Simulation summary

Task: estimate the DFT-r2SCAN result for a neutral In monovacancy (V(In)) in Zr2InC MAX phase (32 atoms/cell).
Answer: DOS within ~0.4 eV of EF 0.366 states/eV per atom

Task: estimate the DFT-PBEsol result for 211 MAX phase vanadium aluminum carbide.
Answer: DOS within ~0.4 eV of EF 0.549 states/eV per atom

Task: estimate the DFT-r2SCAN result for MoReS2Se2 in P1 (remark: doubtful: the cell's symmetry or starting geometry may have kept it from a lower structure).
Answer: DOS within ~0.4 eV of EF 0.389 states/eV per atom

Task: estimate the DFT-PBEsol result for Na9Cd2Ag16 in C2/m (mid pair).
Answer: DOS within ~0.4 eV of EF 0.270 states/eV per atom

Q: What does DFT-PBEsol give for Se substituting for Sb (3-fold site) in InB3P2Sb2 in Pm (12.5% Se)?
A: The DOS within ~0.4 eV of EF is 0.253 states/eV per atom.

Task: estimate the DFT-PBEsol result for ordered Cd0.2Mg0.8Se0.2Te0.8 in R-3m.
Answer: DOS within ~0.4 eV of EF 0.129 states/eV per atom

Q: What does DFT-PBEsol give for neutral Au on the Pt site (Au(Pt)) in L12 PtAu3 (32 atoms/cell) (remark: doubtful)?
A: The DOS within ~0.4 eV of EF is 0.388 states/eV per atom.

Q: What does DFT-PBEsol give for a Nb substitutional on W (Nb(W)) in WPt2 in Immm (sublattice concentration 1/9)?
A: The DOS within ~0.4 eV of EF is 0.509 states/eV per atom.

Q: What does DFT-PBEsol give for a neutral Ti-on-Al antisite (site 4 of 5) in TiMoAl10 in P312 (36-atom cell)?
A: The DOS within ~0.4 eV of EF is 0.474 states/eV per atom.

Q: What does DFT-PBEsol give for a Br substitutional on Se (Br(Se)) in a sheet of TiSSe (x_Br = 14.3%)?
A: The DOS within ~0.4 eV of EF is 0.318 states/eV per atom.

Q: What does PBE+D3(BJ) give for a neutral Ge-on-Si antisite in GeSiCSn in P3m1 (36-atom cell)?
A: The DOS within ~0.4 eV of EF is 0.070 states/eV per atom.

Task: estimate the PBE+D3(BJ) result for a Sb substitutional on Ta (Sb(Ta)) in TaWSSe3 in P3m1 (sublattice concentration 1/4).
Answer: DOS within ~0.4 eV of EF 0.266 states/eV per atom

Q: What does DFT-r2SCAN give for Cl substituting for C in W2C in Pbcn (1 in 8)?
A: The DOS within ~0.4 eV of EF is 0.463 states/eV per atom.

Task: estimate the DFT-PBE result for Fe3N (triiron nitride) in P6_322.
Answer: DOS within ~0.4 eV of EF 0.795 states/eV per atom, spin polarization near the Fermi level -42.10 % and largest on-site spin moment 2.061 μB
As measured, it has an ordered moment of 2.2 μB (powder, for Fe, 4.2 K, time-of-flight neutron diffraction).

Task: estimate the LAK result for ZrNb3C2N2 in P3m1.
Answer: DOS within ~0.4 eV of EF 0.343 states/eV per atom

Q: What does DFT-PBE give for a sheet of WReMoS6?
A: The DOS within ~0.4 eV of EF is 0.477 states/eV per atom.

Q: What does DFT-PBEsol give for a 2D sheet of Cu2SO (remark: doubtful: the average over energy may be far from the value at the Fermi level itself, and can even change the other way)?
A: The DOS within ~0.4 eV of EF is 0.446 states/eV per atom.

Task: estimate the DFT-r2SCAN result for a neutral Pt monovacancy (V(Pt)) (site 1 of 2) in PtPd2NiSi4 in Pm (32 atoms/cell).
Answer: DOS within ~0.4 eV of EF 0.277 states/eV per atom

Q: What does DFT-r2SCAN give for a neutral W-on-Zr antisite (site 2 of 3) in Zr3WTiC5 in R3m (30-atom cell) (remark: doubtful: the cells may differ in a second way, such as a distortion that only some of them made, so their differences needn't come from the stated change)?
A: The DOS within ~0.4 eV of EF is 0.219 states/eV per atom.

Q: What does DFT-PBEsol give for Co2Pd in Immm?
A: The DOS within ~0.4 eV of EF is 1.085 states/eV per atom, the spin polarization near the Fermi level is -68.60 % and the largest on-site spin moment is 1.780 μB.

Q: What does DFT-PBEsol give for a neutral Cu interstitial in Cu in Fm-3m (27-atom cell)?
A: The DOS within ~0.4 eV of EF is 0.304 states/eV per atom.

Task: estimate the DFT-r2SCAN result for a neutral Th monovacancy (V(Th)) in ThGeSe in I4/mmm (30 atoms/cell) (remark: doubtful).
Answer: DOS within ~0.4 eV of EF 0.307 states/eV per atom

Q: What does DFT-PBEsol give for a neutral O monovacancy (v(O)) (site 2 of 4) in Hf2TiVO8 in Cmm2 (24 atoms/cell) (remark: doubtful)?
A: The DOS within ~0.4 eV of EF is 0.300 states/eV per atom, the spin polarization near the Fermi level is 93.82 % and the largest on-site spin moment is 1.597 μB.

Task: estimate the DFT-r2SCAN result for ordered Hf0.8Zr0.2N in C2/m.
Answer: DOS within ~0.4 eV of EF 0.297 states/eV per atom

Task: estimate the DFT-PBE result for a neutral Pd monovacancy (V(Pd)) in SrPd2As2 in I4/mmm (25 atoms/cell).
Answer: DOS within ~0.4 eV of EF 0.469 states/eV per atom

Q: What does revPBE give for TaNb5N6 in R32?
A: The DOS within ~0.4 eV of EF is 0.113 states/eV per atom.

Q: What does DFT-PBE give for a Ni substitutional on Cu (Ni(Cu)) in WMoCuAl5 in P4/mmm (sublattice concentration 1/4) (remark: doubtful)?
A: The DOS within ~0.4 eV of EF is 0.308 states/eV per atom.

Q: What does PBE+D3(BJ) give for a P substitutional on Se (P(Se)) (next to 3 Pt) in SnPtSe4 in P-3m1 (x_P = 25%)?
A: The DOS within ~0.4 eV of EF is 0.314 states/eV per atom.

Q: What does DFT-PBE give for D023 hafnium trialuminide in I4/mmm?
A: The DOS within ~0.4 eV of EF is 0.285 states/eV per atom.

Task: estimate the DFT-PBEsol result for a Si substitutional on N (Si(N)) (site 1 of 2) in Ga3N2As in P3m1 (sublattice concentration 1/8).
Answer: DOS within ~0.4 eV of EF 0.106 states/eV per atom

Task: estimate the DFT-r2SCAN result for neutral Ta on the Ti site (Ta(Ti)) in TiTaSi4 in Amm2 (30 atoms/cell).
Answer: DOS within ~0.4 eV of EF 0.394 states/eV per atom

Task: estimate the r2SCAN+rVV10+SOC result for TiVGe2Si2 in F222.
Answer: DOS within ~0.4 eV of EF 0.354 states/eV per atom